LDA predicts that Sn4S7Te in R3m has a volume of 24 Å³ per atom. r2SCAN predicts that BaLaSn<sub>2</sub>O<sub>6</sub> (barium lanthanum tin oxide) in Fm-3m, No. 225 (remark: doubtful: the average over energy may be far from the value at the Fermi level itself, and can even change the other way) has a density of states within about 0.2 eV of the Fermi energy of 1.824 states/eV per atom. CAM-B3LYP predicts that Rb2SO2F4 in I4/mmm has a volume of 17 Å³ per atom. HSE06 predicts that CsCaI<sub>3</sub> (cesium calcium iodide) in Cmcm, No. 63 has a ΔH<sub>f</sub> of -1.9 eV atom⁻¹. PET-MAD-S 1.6 (machine-learned potential) predicts that intermetallic BaMg<sub>2</sub>Ag<sub>2</sub> in I4/mmm, No. 139 has a G<sub>VRH</sub> of 15.41 GPa, a polycrystalline Young's modulus (Hill) of 41.05 GPa, an elastic constant C<sub>11</sub> of 53.19 GPa, an elastic constant C<sub>12</sub> of 35.06 GPa, an elastic constant C<sub>13</sub> of 32.73 GPa and an elastic constant C<sub>33</sub> of 59.39 GPa. rSCAN predicts that MoTa<sub>4</sub>NbC<sub>6</sub> (molybdenum tantalum niobium carbide) in P3m1, No. 156 has a density of states within about 0.4 eV of the Fermi energy of 0.370 states/eV per atom. r2SCAN gives NbCo5 in Cmmm a net magnetic moment μ of 1.1 μB/atom. rVV10 gives ZrTaSnSe<sub>6</sub> (zirconium tantalum tin selenide) in P3m1, No. 156 a minimum optical phonon frequency ω<sub>min</sub> at the Γ point (imaginary modes negative) of 19.71 cm^-1. r2SCAN predicts that BaSnF6 in R-3m has a length of lattice vector a of 7.518 Å, a c of 7.418 Å, a mass density of 5.077 g/cm^3 and an average nearest-neighbour interatomic distance of 2.074 Å. PET-OMAD-S (machine-learned potential) gives Hg2SnSiAs4 in I-4 a volume of 26 Å³ per atom. PBEsol predicts that CeCuGe (cerium copper germanide) in P6<sub>3</sub>/mmc, No. 194 (+1.6% biaxial strain in (0001), no Poisson relaxation) has a minimum optical phonon frequency ω<sub>min</sub> at the Γ point (imaginary modes negative) of 57.96 cm^-1. MACE-MPA-0 (machine-learned potential) gives CaCdOSe in P6<sub>3</sub>mc, No. 186 a G<sub>VRH</sub> of 27.43 GPa, a polycrystalline Young's modulus (Hill) of 71.30 GPa, an elastic constant C<sub>11</sub> of 93.17 GPa, an elastic constant C<sub>12</sub> of 40.96 GPa, an elastic constant C<sub>13</sub> of 40.60 GPa and an elastic constant C<sub>33</sub> of 103.8 GPa. LDA gives Al<sub>2</sub>B<sub>2</sub>P<sub>3</sub>As in P3m1, No. 156 a volume of 16 Å³ per atom. rVV10 gives Sn<sub>3</sub>PtS<sub>6</sub>Se<sub>2</sub> in P3m1, No. 156 ([11-20] axis strained uniaxially by -1.2%) a minimum optical phonon frequency ω<sub>min</sub> at the Γ point (imaginary modes negative) of 16.22 cm^-1. vdW-DF3-opt1 predicts that Ba5CaGa2O2 in I4/mmm (remark: doubtful: the cell and its end members may not have kept one structure) has an excess enthalpy over a mechanical mixture of Pm-3m Ca<sub>3</sub>GaO and Pm-3m Ba<sub>3</sub>GaO of 18.17 meV per atom. r2SCAN+rVV10 predicts that VB<sub>2</sub> (vanadium boride) in R-3m, No. 166 has a ΔH<sub>f</sub> of -0.4 eV atom⁻¹. Experiment gives VB2 (P6/mmm) a formation enthalpy of -203.8 kJ/mol (298.15 K). HSE06 gives RaNaSF in P4/nmm, No. 129 a calculated lowest direct bandgap of 3.952 eV. HSE06 gives ordered PbCdS<sub>1.5</sub>Te<sub>0.5</sub> in Cm, No. 8 ([010] axis strained uniaxially by +0.8%) a length of lattice vector a of 13.57 Å, a b-axis length of 4.070 Å, a c of 7.672 Å, a mass density of 6.800 g/cm^3, an average nearest-neighbour interatomic distance of 2.723 Å and a shortest Te–neighbor distance in the first coordination shell of 2.885 Å. PBEsol predicts that CdO (cadmium oxide) in F-43m, No. 216 has a volume of 16 Å³ per atom. Experiment gives CdO (Fm-3m) a volume of 12.95 Å³/atom (diffraction). PBEsol+DMFT predicts that TaMoSSe<sub>3</sub> in P3m1, No. 156 has a highest long-lived on-site d-electron moment in the paramagnetic (PM) phase of 0.000 Bohr magnetons, a largest instantaneous d-electron local moment of 1.757 Bohr magnetons and a quasiparticle mass enhancement 1/Z of 1.003. HISS+SOC predicts that TiAu4 in I4/m has a calculated energy gap of 0.0 eV. r2SCAN gives GaAl4N5 in Imm2 (remark: doubtful) a directionally averaged hole effective mass (harmonic mean) of 0.893 m_0. r2SCAN predicts that Y2AlSi2 in Immm (+0.5% biaxial strain in the (001) plane) has a calculated energy gap of 0.0 eV. r2SCAN predicts that Ca2In4SO7 in R3m has a ΔH<sub>f</sub> of -2.1 eV atom⁻¹.